nickel zirconium telluride (Ni5Zr3Te6) (space group Cm) was studied in r2SCAN+rVV10, where its ΔE_f equals -0.7 eV atom⁻¹.
Mg2ZnAs2 (space group Cmc21) was studied in PBE, where its ΔE_f equals -0.4 eV atom⁻¹.
GeSeS (space group Pm) was studied in r2SCAN+D4, where its ΔE_f equals -0.3 eV atom⁻¹.
Within r²SCAN, cesium iron selenide (CsFeSe2) (space group Ima2) is found to have a ΔE_f of -0.9 eV atom⁻¹.
nickel iron oxide (Ni3Fe3O8) (space group Cm) was studied in r2SCAN+U, where its ΔE_f equals -1.4 eV atom⁻¹.
double perovskite TiMnLa2O6 was studied in r2SCAN+U, where its ΔE_f equals -3.4 eV atom⁻¹.
Within r2SCAN0, cesium calcium magnesium fluoride (Cs2CaMgF6) (space group P63/mmc) is found to have a ΔE_f of -3.7 eV atom⁻¹.
Within r2SCAN+rVV10, KCaAs (space group F-43m) is found to have a ΔE_f of -0.9 eV atom⁻¹.
Within r²SCAN, bismuth titanium sulfide (BiTiS2) (space group P63/mmc) is found to have a ΔE_f of -1.1 eV atom⁻¹.
niobium indium carbide (Nb2InC) (space group P-3m1) was studied in r²SCAN, where its ΔE_f equals -0.4 eV atom⁻¹.
LiMgF3 (space group R3c) was studied in r²SCAN, where its ΔE_f equals -3.6 eV atom⁻¹.
the Ti-Pt compound Ti3Pt4 (space group R-3) was studied in PBE, where its ΔE_f equals -0.9 eV atom⁻¹.
Th3P4-type La3Se4 was studied in PBE, where its ΔE_f equals -2.0 eV atom⁻¹. As measured, La3Se4 (I-43d) has a formation enthalpy of -1340 kJ/mol (298 K).
Within HSE06, magnesium beryllium fluoride (MgBeF4) (space group I41/amd) is found to have a ΔE_f of -3.5 eV atom⁻¹.
Within r2SCAN+rVV10, potassium copper platinum chloride (K2CuPtCl6) (space group P21) is found to have a ΔE_f of -1.3 eV atom⁻¹.
Within PBE, Sc2NiSi (space group Pmn21) is found to have a ΔE_f of -0.7 eV atom⁻¹.
Within HSE06, disodium tellurate (Na2TeO4) (space group Imma) is found to have a ΔE_f of -1.2 eV atom⁻¹. As measured, Na2TeO4 (phase not stated) has a formation enthalpy of -1309 kJ/mol.
titanium difluoride (TiF2) (space group P42/mnm) was studied in r2SCAN+U, where its ΔE_f equals -3.3 eV atom⁻¹.
cubic InSc3 was studied in r²SCAN, where its ΔE_f equals -0.4 eV atom⁻¹.
2H-LiNbSe2 (space group P63/mmc) was studied in r²SCAN, where its ΔE_f equals -1.2 eV atom⁻¹.
potassium hexachloromanganate(II) (K4MnCl6) (space group Im-3m) was studied in r2SCAN+U, where its ΔE_f equals -2.0 eV atom⁻¹.
K8Ni2Mo3O16 (space group P1) was studied in r2SCAN+U, where its ΔE_f equals -1.9 eV atom⁻¹.
Within r2SCAN+D4, IrSeBr (space group P-3) is found to have a ΔE_f of -0.3 eV atom⁻¹.
chalcopyrite cadmium silicon phosphide was studied in HSE06, where its ΔE_f equals -0.3 eV atom⁻¹. In experiments on it, the formation enthalpy is -108.8 kJ/mol.
V2MnAg2BaO8 (space group P-3) was studied in r2SCAN+U, where its ΔE_f equals -2.1 eV atom⁻¹.
sodium bismuth tin sulfide (NaBiSnS4) (space group P4122) was studied in r²SCAN, where its ΔE_f equals -0.7 eV atom⁻¹.
Within r²SCAN, the Sc-Zr-Al compound ScZrAl2 (space group P4/mmm) is found to have a ΔE_f of -0.5 eV atom⁻¹.
KHg2Tl (space group P63/mmc) was studied in r²SCAN, where its ΔE_f equals -0.2 eV atom⁻¹.
potassium manganese chloride (KMnCl3) (space group Pnma) was studied in r2SCAN+rVV10, where its ΔE_f equals -2.0 eV atom⁻¹. Experimentally, KMnCl3 (phase not stated) has a formation enthalpy of -223.4 kcal/mol (298 K, solution calorimetry).
zinc cyanamide (ZnCN2) (space group I-4m2) was studied in r2SCAN+D4, where its ΔE_f equals -0.2 eV atom⁻¹.
Fr2CuIrC6N6 (space group Fm-3m) was studied in r2SCAN+rVV10, where its ΔE_f equals -0.1 eV atom⁻¹.
Within r²SCAN, Sc2AlSi2 (space group C2/c) is found to have a ΔE_f of -0.7 eV atom⁻¹.